First-principles data

PBEsol gives the (11-20) surface of ZnGaAsS in R3m (9.8 Å film) a calculated smallest valence-to-conduction band gap at the same k-point of 1.565 eV.
r2SCAN predicts that the (010) surface of MgZnSe2 in Pmc21 (7.1 Å film) has a calculated smallest valence-to-conduction band gap at the same k-point of 2.931 eV.
HSE06 predicts that NaBTiO4(100) in I-4, no. 82 (film thickness 4.9 Å) has a calculated smallest valence-to-conduction band gap at the same k-point of 5.696 eV.
r2SCAN predicts that K2LiInAs2(110) in Cmce, no. 64 (film thickness 4.9 Å) has a calculated smallest valence-to-conduction band gap at the same k-point of 0.973 eV.
HSE06+D3 gives an isolated sheet of ZrTeSe4 in C2/m, no. 12 (1 monolayer) a calculated smallest valence-to-conduction band gap at the same k-point of 1.492 eV.
N12 predicts that Na4GaI5 in C2/m, no. 12 has a calculated smallest valence-to-conduction band gap at the same k-point of 3.280 eV.
LDA gives TiP2O6F2 in P-3m1 a calculated smallest valence-to-conduction band gap at the same k-point of 2.407 eV.
HSEsol predicts that an isolated sheet of In2S2Se in R-3m, no. 166 (1 monolayer) has a calculated smallest valence-to-conduction band gap at the same k-point of 1.589 eV and a mh* (harmonic average over directions) of 0.698 m₀.
HSEsol gives Al3AsSb2(10-10) in P6_3mc, no. 186 (film thickness 11.0 Å) a calculated smallest valence-to-conduction band gap at the same k-point of 1.298 eV.
PBE0@PBE gives Ba2HfO4(001) in I4/mmm, no. 139 (film thickness 6.7 Å) a calculated smallest valence-to-conduction band gap at the same k-point of 4.703 eV.
HSE06 predicts that CdC4N2H4Cl2(100) in C2/m, no. 12 (film thickness 17.3 Å) has a calculated smallest valence-to-conduction band gap at the same k-point of 4.016 eV.
HSE06 predicts that the (001) surface of AlP in P42/mnm (15.6 Å film) has a calculated smallest valence-to-conduction band gap at the same k-point of 2.619 eV. Experiment gives bulk AlP (zincblende, F-43m) a smallest direct gap of 3.62 eV (298 K).
rev-vdW-DF2 gives an isolated sheet of LuInI6 in C2, no. 5 (1 monolayer) a calculated smallest valence-to-conduction band gap at the same k-point of 1.651 eV.
r2SCAN+SOC gives Ga3AlPSb3 in P3m1, no. 156 (remark: doubtful: the gap is so narrow that the bands may be crossed or inverted) a calculated smallest valence-to-conduction band gap at the same k-point of 0.038 eV.
rVV10 gives PbSnSSe in Pm, no. 6 a calculated smallest valence-to-conduction band gap at the same k-point of 0.812 eV.
HSEsol gives an isolated sheet of Pt3TiTeSe7 in Cm, no. 8 (1 monolayer) a calculated smallest valence-to-conduction band gap at the same k-point of 1.468 eV.
HSE06 gives the (100) surface of SrLa2S2F4 in I4/mmm (8.0 Å film) a calculated smallest valence-to-conduction band gap at the same k-point of 3.634 eV.
HSE06+D3(BJ) predicts that an isolated sheet of CaThBr6 in Pmma, no. 51 (1 monolayer) (remark: doubtful: a label or description may not fit the structure that was computed) has a calculated smallest valence-to-conduction band gap at the same k-point of 3.274 eV.
HSE06 gives BaSrTe2(110) in P4/mmm, no. 123 (film thickness 13.6 Å) a calculated smallest valence-to-conduction band gap at the same k-point of 2.473 eV.
HSEsol gives Cu2ZnBr4(101) in I-42m, no. 121 (film thickness 10.0 Å) a calculated smallest valence-to-conduction band gap at the same k-point of 3.184 eV.
HSE06 predicts that Ga3PAs2(110) in C222_1, no. 20 (film thickness 5.3 Å) (remark: doubtful: the cells may differ in a second way, such as a distortion that only some of them made, so their differences needn't come from the stated change) has a calculated smallest valence-to-conduction band gap at the same k-point of 2.052 eV.
HSE06 gives CsAc2F7(100) in Cmmm, no. 65 (film thickness 7.8 Å) a calculated smallest valence-to-conduction band gap at the same k-point of 7.390 eV.
HSE06+D3(BJ) gives ZnIn2S4 (indium zinc sulfide) in R3m, no. 160 a calculated smallest valence-to-conduction band gap at the same k-point of 1.112 eV. When ZnIn2S4 (hexagonal, P63mc) is measured, the optical gap is 2.44 eV (powder, hydrothermal flower-like particles about 1 um across, approximate value, UV-vis diffuse reflectance).
HSE06 gives alpha-osmium tetraphosphide(010) (film thickness 4.7 Å) a calculated smallest valence-to-conduction band gap at the same k-point of 0.877 eV. Experiment gives bulk OsP4 (h, triclinic, P-1) a band gap of 0.6 eV (powder, 450 to 500 K, thermal gap, twice the resistivity activation energy, resistivity vs temperature).
HISS+SOC gives an isolated sheet of AuTlBr4 in C2/m, no. 12 (4-layer stack) a calculated smallest valence-to-conduction band gap at the same k-point of 2.134 eV.
HSE06 gives RbKZn2P2(11-20) in P-3m1, no. 164 (film thickness 8.1 Å) a calculated smallest valence-to-conduction band gap at the same k-point of 1.996 eV.
GAM predicts that Cs2SnBr4I2(100) in I4/mmm, no. 139 (film thickness 4.0 Å) has a calculated smallest valence-to-conduction band gap at the same k-point of 1.652 eV. In experiments on Cs2SnBr4I2 (alloy, Fm-3m), the optical gap is 1.63 eV (film, UV-vis-NIR absorption edge).
r2SCAN predicts that the (110) surface of Cd2OTe in I-42d (6.1 Å film) has a calculated smallest valence-to-conduction band gap at the same k-point of 1.255 eV.
HISS+SOC gives Ga5AlP4As2(010) in Cm, no. 8 (film thickness 17.5 Å) a calculated smallest valence-to-conduction band gap at the same k-point of 2.381 eV.
GW (G0W0 from r2SCAN) gives an isolated sheet of Ga2TeSe in P6_3mc, no. 186 (2-layer stack) a calculated smallest valence-to-conduction band gap at the same k-point of 2.224 eV. In experiments on GaTe0.5Se0.5 (alloy, monoclinic, C2/m), the band gap is 1.8 eV (nanostructure, photoluminescence).
LDA predicts that LiBaGaP2(100) in C2/m, no. 12 (film thickness 16.2 Å) has a calculated smallest valence-to-conduction band gap at the same k-point of 0.391 eV.
HSEsol predicts that CdSnAsSb(010) in Cc, no. 9 (film thickness 4.5 Å) has a calculated smallest valence-to-conduction band gap at the same k-point of 1.437 eV.